{"formula": "ZnAuSb", "sg": "P6₃mc, no. 186", "case": "+1.5% biaxial strain in the (0001) plane", "xc": "DFT-HSE06", "theoretical E_gap [eV]": 0.00}
{"formula": "La₂Cu₂AlInGa₄", "sg": "Pmm2, no. 25", "case": "+1.5% biaxial strain in the (100) plane", "xc": "DFT (LDA)", "theoretical E_gap [eV]": 0.00}
{"formula": "YScAu2Ge2", "sg": "P3m1", "xc": "DFT-PBEsol", "ΔH_f [eV per atom]": -0.86}
{"formula": "Al₆AsP₅", "sg": "Cm, no. 8", "case": "+1% uniaxial strain along [001]", "xc": "DFT-r2SCAN", "longest As–neighbour distance in the first coordination sphere [Å]": 2.446, "strain averaged over the two transverse directions [%]": -0.241}
{"formula": "AgAuS₂", "sg": "C2/m, no. 12", "case": "+2.25% biaxial strain in the (010) plane", "xc": "r2SCAN-L", "reflectance at 589 nm [%]": 42.31, "n(589 nm)": 2.835, "imaginary part of the refractive index at 589 nm": 2.225, "n(193 nm)": 1.636, "imaginary part of the refractive index at 193 nm": 1.951}
{"formula": "Pt₇Cu", "sg": "Fm3̄m, no. 225", "case": "at 10 GPa", "xc": "PET-OMAD-S (machine-learned potential)", "atomic volume [Å³ per atom]": 14.1, "experiment": "Pt7Cu (Fm-3m) at ambient pressure: volume 14.77 Å³/atom (diffraction)"}
{"formula": "Co₃Pd", "sg": "Imm2, no. 44", "xc": "DFT-r2SCAN", "remark": "doubtful: it includes the strain energy of another functional's geometry", "ΔH_f [eV per atom]": 0.07}
{"formula": "NaLiInSbS₄", "sg": "P2/m, no. 10", "xc": "DFT-PBEsol", "theoretical smallest direct gap [eV]": 1.524}
{"formula": "PdLi8", "sg": "I4/mmm", "xc": "MACE-MPA-0 (machine-learned potential)", "bulk elastic modulus [GPa]": 23}
{"formula": "Ca2RuPdZn", "sg": "Imm2", "xc": "optPBE-vdW", "near-Fermi-level density of states (DOS, window half-width ≈ 0.2 eV) [states/eV per atom]": 0.582}
{"formula": "VCoGe", "sg": "Pnma, no. 62", "case": "-2.4% biaxial strain in the (001) plane, other dimensions held", "xc": "DFT-r2SCAN", "mean biaxial stress (tension positive) [GPa]": -12.49}
{"formula": "Sc₄AsS₃", "sg": "I4/mmm, no. 139", "xc": "MACE-MPA-0 (machine-learned potential)", "atomic volume [Å³ per atom]": 18.4}
{"formula": "cadmium(II) telluride", "sg": "Pnma, no. 62", "case": "on the lattice of HgTe", "xc": "rev-vdW-DF2", "G_Hill [GPa]": 9.69, "polycrystalline Young's modulus (Hill) [GPa]": 25.24, "VRH Poisson's ratio": 0.303, "experiment": "unstrained CdTe (F-43m): shear modulus 14.2 GPa, Young's modulus 38.4 GPa; unstrained CdTe (zincblende, F-43m): Poisson's ratio 0.41"}
{"formula": "W2RuPt", "sg": "P4/mmm", "xc": "PET-OMat-S (machine-learned potential)", "c44 [GPa]": 189.8, "VRH Poisson's ratio": 0.272, "aggregate compressional wave velocity V_P [km/s]": 5.258, "v_t (polycrystal) [km/s]": 2.944, "θ_D from the mean sound velocity [K]": 393.7}
{"formula": "IrMn", "sg": "P4/mmm, no. 123", "xc": "DFT-r2SCAN", "near-Fermi-level density of states (DOS, window half-width ≈ 0.4 eV) [states/eV per atom]": 1.108, "largest single-site spin moment (m_max) [μ_B]": 3.466, "orbital magnetic moment of the most magnetic element [μ_B]": 0.074}
{"formula": "Fe₂NiIrGe₈", "sg": "Immm, no. 71", "xc": "DFT-HSE06", "theoretical E_gap [eV]": 0.00}
{"formula": "NaLiZnO₂", "sg": "P3m1, no. 156", "case": "-2.4% uniaxial strain along [0001]", "xc": "DFT-HSE06", "strain averaged over the two transverse directions [%]": 0.566}
{"formula": "HfTi2Cr2N5", "sg": "R3m", "case": "R3m order with 10% unlike pairs", "xc": "HSEsol", "remark": "not the ground state", "largest single-site spin moment (m_max) [μ_B]": 2.620}
{"formula": "Hf₅Zr₃N₈", "sg": "P2/m, no. 10", "case": "-1.5% biaxial strain in the (001) plane", "xc": "DFT-PBEsol", "atomic volume [Å³ per atom]": 11.3}
{"formula": "CaOF", "sg": "C2/m", "xc": "SevenNet-0 (machine-learned potential)", "atomic volume [Å³ per atom]": 13.4}
{"formula": "CdIrLi2", "sg": "I4/mmm", "xc": "LAK", "theoretical E_gap [eV]": 0.00}
{"formula": "Sc₅Sb₄Se", "sg": "I4/m, no. 87", "xc": "DFT-PBEsol", "bulk elastic modulus [GPa]": 75}
{"formula": "Li₆Si", "sg": "R3̄m, no. 166", "xc": "DFT-r2SCAN", "mass density [g/cc]": 0.994, "average distance from each atom to its closest neighbor [Å]": 2.526, "a [Å]": 4.469, "cell length c [Å]": 20.21, "mean first-shell distance ⟨R⟩ for the Li site [Å]": 2.939}
{"formula": "molybdenum diphosphide", "sg": "Cmc2₁, no. 36", "case": "at 12 GPa", "xc": "r2SCAN+rVV10", "atomic volume [Å³ per atom]": 13.8}
{"formula": "Mg₇Tl", "sg": "P6̄m2, no. 187", "xc": "vdW-DF2", "ΔH_f [eV per atom]": 0.02}
{"formula": "In2Al2PAs3", "sg": "Cmmm", "case": "at 4 GPa", "xc": "LAK", "near-Fermi-level density of states (DOS, window half-width ≈ 0.2 eV) [states/eV per atom]": 0.419}
{"formula": "B₆PBi₃Sb₂", "sg": "P3m1, no. 156", "xc": "GAM", "G_Hill [GPa]": 79.64, "polycrystalline Young's modulus (Hill) [GPa]": 183.7, "c11 [GPa]": 199.3, "c12 [GPa]": 39.37, "c13 [GPa]": 22.87, "c33 [GPa]": 225.7}
{"formula": "TaNi₆As", "sg": "P4/mmm, no. 123", "xc": "LAK", "theoretical E_gap [eV]": 0.00}
{"formula": "Ti5Pt3", "sg": "P-4m2", "xc": "PET-MAD-S 1.6 (machine-learned potential)", "ΔH_f [eV per atom]": -0.87}
{"formula": "Sr₂CdSb₂", "sg": "Cmc2₁, no. 36", "xc": "vdW-DF-cx", "ΔH_f [eV per atom]": -0.94}
{"formula": "Na₂CdBr₄", "sg": "Cmmm, no. 65", "case": "-1.5% uniaxial strain along [001]", "xc": "rSCAN", "atomic volume [Å³ per atom]": 28.9}
{"formula": "NiGeO₃", "sg": "R3̄, no. 148", "case": "R-3 order with 25% unlike pairs", "xc": "rigid-ion Morse (force field)", "atomic volume [Å³ per atom]": 9.8}